First-principles data

compound	symmetry	measured	theory	mean atomic volume [A^3/atom]
CsLa2CuSe4	Cmcm	volume = 29.83 Å³/atom (diffraction)	r²SCAN+rVV10	29.9
CsNbB2O6	Cm	CsNbB2O6 (Pmn21): volume = 14.58 Å³/atom (diffraction)	r²SCAN	14.9
RaAg2Tl	C2/m	-	r²SCAN	30.5
Sr3TlAs3	Cm	-	r²SCAN	30.2
NaLa3I4	P-3m1	-	r²SCAN	33.2
α-Zr	P63/mmc	volume = 23.28 Å³/atom (diffraction)	r²SCAN	23.5
Rb2CdIn4As	Pmmn	-	GGA-PBEsol	29.8
Mg2Rh3Al2	P4/mmm	-	r²SCAN	14.8
NbAuB	Cmcm	-	r²SCAN	13.4
Li3Y4Ir2I6	Pm	-	r²SCAN+rVV10	28.3
Ti2Nb4HgIn	P4/mmm	-	r²SCAN	18.4
Li2IrGe	F-43m	-	r²SCAN	12.9
RaAc2Te3S3	Pmmn	-	rev-vdW-DF2	30.2
beta-LiPb	Pm-3m	volume = 21.84 Å³/atom (diffraction)	r²SCAN	22.2
Na2CuAuH6	I4/mmm	-	r²SCAN	10.1
cubic perovskite LaCuO3	-	LaCuO3 (P4/mmm): volume = 11.59 Å³/atom (diffraction)	r²SCAN+rVV10	11.2
Na3Cu4Se4	P2/m	-	r²SCAN+rVV10	19.3
NaSrBiF6	P3	-	r²SCAN	13.7
MgB2O4	C2/c	-	r²SCAN	7.8
Cs2SnBr2Cl2	I4/mmm	-	r²SCAN+rVV10	38.7
Sr2ZnP2	Pmmn	-	r²SCAN	25.3
Ac2PtTl4In4	P4/mmm	-	r²SCAN	27.8
CsLa2Te3	P-3m1	-	BEEF-vdW	41.2
Ca2As	I4/mmm	-	r²SCAN+rVV10	26.9